| Formula | Space group | System | Functional | Result | expt. |
|---|---|---|---|---|---|
| germanium(IV) nitride | I4̄3d | - | GGA-PBEsol | length of lattice vector a 6.813 Å; D_calc 5.753 g/cm³; mean distance to the closest neighbouring atom 1.849 Å; smallest first-neighbour distance of nitrogen 1.849 Å; largest N–ligand distance in the first coordination shell 1.849 Å | Ge3N4 (rhombohedral, R-3): density = 5.25 g/cm³ (pycnometry) |
| TiNb₂CN₂ | P3m1 | - | r²SCAN | length of lattice vector a 3.083 Å; c 7.684 Å; D_calc 7.185 g/cm³; mean distance to the closest neighbouring atom 2.178 Å | - |
| Zr2Ni12P7 | P-6 | - | GGA-PBE | length of lattice vector a 8.988 Å; c 3.588 Å | a = 8.994, c = 3.575 Å (diffraction) |
| rubidium tin tribromide | Pm3̄m | -1% biaxial strain parallel to (111) | GGA-PBE | length of lattice vector a 5.867 Å; D_calc 3.651 g/cm³; mean distance to the closest neighbouring atom 3.170 Å; smallest first-neighbour distance of rubidium 4.116 Å; largest Rb–ligand distance in the first coordination shell 4.182 Å; lattice strain Δd/d_0 of the (111) planes 1.365 % | - |
| SnMoSe₄ | P6̄m2 | -3% biaxial strain parallel to (0001) | rev-vdW-DF2 | length of lattice vector a 3.416 Å; c 13.42 Å; D_calc 6.495 g/cm³; mean distance to the closest neighbouring atom 2.665 Å; smallest first-neighbour distance of tin 2.766 Å; largest Sn–ligand distance in the first coordination shell 2.766 Å | - |
| Ti2HfCN2 | I4mm | -2.4% biaxial strain in the (001) plane | GGA-PBEsol | length of lattice vector a 2.995 Å; c 13.29 Å; D_calc 8.755 g/cm³; mean distance to the closest neighbouring atom 2.100 Å; smallest first-neighbour distance of hafnium 2.119 Å; largest Hf–ligand distance in the first coordination shell 2.260 Å | - |
| NbWS₂Se₂ | - | free-standing 2D crystal | GGA-PBEsol | length of lattice vector a 3.287 Å; b 5.704 Å; mean distance to the closest neighbouring atom 2.461 Å; thickness between the outermost atoms 3.381 Å | - |
| Ni₄HfZrSi₄ | Cmmm | - | GGA-PBEsol | length of lattice vector a 5.266 Å; b 9.613 Å; c 5.264 Å; D_calc 7.688 g/cm³; mean distance to the closest neighbouring atom 2.369 Å; smallest first-neighbour distance of zirconium 2.872 Å | - |